Simulation summary

crystal	space group	system	theory	remark	result	expt.
trigonal TlNb12Te16	P-3	-	r2SCAN+rVV10	-	surface energy of the most stable facet and termination 0.32 J m⁻²; work function Φ for the most stable facet and termination 4.74 eV	-
orthorhombic Ti3Cl	Cmcm	spin-unpolarized	r²SCAN	-	heat of formation -0.32 eV/atom	-
monoclinic aluminum niobate	-	-	HSE	-	heat of formation -2.95 eV/atom	-
(10-10)-oriented trigonal Hf5ZrN6 surface	P3m1	-	the study of adsorption in HSE06 (starting from r2SCAN's structures)	on one of two sides that nearly tie	HSE06-calculated hydrogen adsorption energy ΔE_H -0.91 eV; difference in adsorption energies (H minus N) at the HSE06 level 0.06 eV	-
(103)-oriented tetragonal TiPd2Al3 surface	P4/mmm	-	r²SCAN	-	E_vac − E_F 4.75 eV	-
hexagonal LaRh6Sb4	P-6m2	-	r²SCAN	-	mass density 10.17 g/cc; energy relative to competing phases -7 meV per atom; cohesive energy per atom 4.91 eV/atom; density of states at the Fermi level 0.52 per eV per atom	-
(201)-oriented monoclinic Bi5O2S5 surface	C2/m	-	r²SCAN	perhaps lowered by a distortion	γ_surf 0.20 J m⁻²	-
trigonal V4Pt2CN	P-3m1	-	r²SCAN	-	volume per atom 11.6 Å³/atom	-
(011)-oriented orthorhombic ordered BiSe0.5S2.5 surface	Cmcm	-	r2SCAN+rVV10	perhaps lowered by a distortion	γ_surf 0.20 J m⁻²	-
hardystonite (Ca2ZnSi2O7)	-	-	r²SCAN	-	volume per atom 12.7 Å³/atom	volume 12.80 Å³/atom (diffraction)
monoclinic LiLa(CO3)2	C2/c	-	derived from HSE06, and from the study of self-trapping (r2SCAN+rVV10, with the carrier's self-interaction removed), with any spin-orbit correction	-	computed band gap (including any spin-orbit correction) minus the self-trapped hole level depth 4.70 eV	-
(301)-oriented orthorhombic TaOsB surface	Pmma	-	r2SCAN+rVV10	-	γ_surf 3.56 J m⁻²	-
tetragonal indium bismuthide	P4/nmm	scheme: MBD-FI, parts: layers	HSE06 without dispersion (on r2SCAN+rVV10's structures)	-	HSE06 interlayer binding energy without van der Waals correction 19.3 meV/Å^2	-
(010)-oriented monoclinic La24In7BO48 surface	Cm	-	r²SCAN	-	γ_surf 1.45 J m⁻²	-
(111)-oriented L12 LuAl3 surface	-	-	r²SCAN	-	E_vac − E_F 4.31 eV	-
trigonal InGeSe3	P-31m	-	G0W0@r2SCAN (with r2SCAN's spin-orbit coupling added)	-	computed min. direct gap (G0W0, incl. SOC) 1.87 eV; computed ΔE_g (direct minus fundamental, SOC-corrected G0W0) 0.30 eV	-
tetragonal Na2ZnSnS4	I-4	-	r²SCAN	-	ionisation energy of a hydrogen-like donor 100.6 meV; hydrogenic donor radius 9.6 Å; static dielectric constant for point-charge screening 7.6	-
orthorhombic Sm2Rh2Cu	Immm	-	r2SCAN+rVV10	-	net transport spin polarization along the majority-spin direction 0.00 %; v_F (rms) 4.75 10⁵ m/s; smallest principal plasma frequency 3.57 eV; resistivity–mean free path product 15.1 10⁻¹⁶ Ω m²; product of bulk resistivity and mean free path along the most favourable axis 11.7 10⁻¹⁶ Ω m²; highest ρλ among the transport axes 20.0 10⁻¹⁶ Ω m²	-
monoclinic BiMg2O4	C2/m	-	r²SCAN	-	shear modulus 56 GPa; Young's modulus 146 GPa	-
tetragonal ZrOTe	P4/nmm	-	r²SCAN	-	magnetic moment per atom 0.00 μB/atom	-
orthorhombic CuHg2AlTe4	Pmn21	-	HSE	-	computed E_g (direct) 0.95 eV; computed energy gap including spin-orbit interaction 0.71 eV	-
tetragonal BiOBr	P4/nmm	-	r²SCAN	-	computed band-gap energy 2.63 eV	band gap 2.7 eV (matlockite, indirect, approximate value)
wurtzite MgS	P63mc	-	r²SCAN	-	computed E_g (direct) 4.15 eV	-
rhombohedral Y2Ti2Co15	R-3m	-	r²SCAN	-	magnetic moment per atom 1.12 μB/atom	-